Calculated properties

Compound	Symmetry	System	observed	Functional	Result
ordered Mg0.5Zn0.5O	C2/m, no. 12	-1.2% uniaxial strain along [100]	Mg0.5Zn0.5O (alloy, P63mc): band gap = 4.5 eV (film)	DFT (LDA)	theoretical electronic band gap 2.20 eV
V3CrO6F2	Amm2, no. 38	-	-	PBE+U	net magnetization 0.58 μ_B/atom